DFT results

According to PET-OMat-S (machine-learned potential), cuprite-type argentous oxide ((001) plane strained biaxially by -0.5%) (remark: without LO-TO splitting) has an ω_max(Γ) of 517 cm^-1. Experimentally, unstrained Ag2O (Pn-3m) has a highest zone-centre phonon of 540 cm⁻¹ (powder, 300 K, far-infrared absorption). At the r²SCAN level, Al₃AsSb₂ (Imm2) shows a formation enthalpy of -0.4 eV/atom. At the LDA level, CdI2-type magnesium dichloride ((0001) plane strained biaxially by +1%) shows a calculated E_g^dir of 5.188 eV. When unstrained MgCl2 (R-3m) is measured, the band gap is 7.5 eV (estimated from Cl K X-ray emission and absorption spectra). At the PBE level, AlScGaInO₆ (Cm) (under 5 GPa) shows an average volume per atom of 12 Å^3/atom. According to r²SCAN, Al₄Ga₃InN₈ (Cm) has a hole conductivity effective mass (directional harmonic mean) of 0.848 m0. At the optB88-vdW level, HfZr3Si4 (Pm) (+1.2% shear strain between [100] and [010]) shows a calculated energy band gap of 0.0 eV. According to PBE+D3(BJ), SnPbO₂ (Pmma) has an average volume per atom of 19 Å^3/atom. At the PBE+D3(BJ) level, SnHf₃Te₈ (P-3m1) shows a density of states N(E) averaged over approximately E_F ± 0.4 eV of 0.346 states/eV per atom. At the PBEsol level, Zn₃SSe₂ (Immm) shows an average volume per atom of 18 Å^3/atom. According to PBEsol, hexagonal tantalum disilicide has an average volume per atom of 14 Å^3/atom. As measured, it has a volume of 14.47 Å³/atom (diffraction). At the r²SCAN level, LaY2ScO6 (R3) shows a conduction-band effective mass of 0.95 m0. At the HSE06@PBE level, a 2D sheet of Ga₄Se₃S (remark: doubtful) shows an electron affinity χ of 3.5 eV. According to r²SCAN, BeZnSeTe (P3m1) has a formation enthalpy of -0.7 eV/atom. At the GW (G0W0 from PBE) level, cubic perovskite lead metastannate (at 4 GPa, starting from the Pm-3m structure) shows a calculated E_g^dir of 4.250 eV. Experiment gives PbSnO3 (Fd-3m) at ambient pressure a band gap of 2.8 eV (powder, UV-vis diffuse reflectance). According to r²SCAN, AlRuLa₂O₆ (I4/m) has a magnetic moment of 0.1 μB/atom. At the HSE06 level, a 2D sheet of silver(I) bromide (AgBr) shows a valence band maximum below the vacuum level of 7.2 eV. According to r²SCAN, ZnCdCu₂O₄ (P4/mmm) has a density of states N(E) averaged over approximately E_F ± 0.2 eV of 0.480 states/eV per atom. According to CHGNet 0.3.0 (machine-learned potential), CrVBa₂O₆ (P4/mmm) has a bulk modulus K of 131 GPa. According to WC, TlZnScC₂ (P-4m2) (cell parameters taken from ScZnInC₂) (remark: doubtful) has a density of states N(E) averaged over approximately E_F ± 0.2 eV of 0.166 states/eV per atom. According to r²SCAN, alpha-MgPd₃ has a mass density of 9.391 g/cm³, an average nearest-neighbour interatomic distance of 2.771 angstrom, a lattice constant a of 3.926 angstrom, a lattice parameter c of 15.76 angstrom and a ⟨d⟩ from the Mg site to its 12 NNs of 2.780 angstrom. In the lab, it shows a = 3.923, c = 15.653 Å (powder X-ray diffraction). At the r2SCAN+D3(BJ) level, Mo₃TaS₈ (P-6m2) (+3% strain applied along the [0001] axis) shows a density of states N(E) averaged over approximately E_F ± 0.4 eV of 0.165 states/eV per atom, an energy relative to the unstrained structure of 2.334 meV/atom and a uniaxial stress σ (positive in tension) of 1.223 GPa. At the LDA level, NbTa₂VC₄ (Pmm2) shows a formation enthalpy of -0.6 eV/atom. According to PET-OMAD-S (machine-learned potential), Al₃Ga₂NP₄ (Cm) ((100) plane strained biaxially by -1%) has an average volume per atom of 18 Å^3/atom. According to GW (G0W0 from LDA), antifluorite rubidium sulphide (Fm-3m) (under 1.5 GPa) has a calculated E_g^dir of 4.102 eV.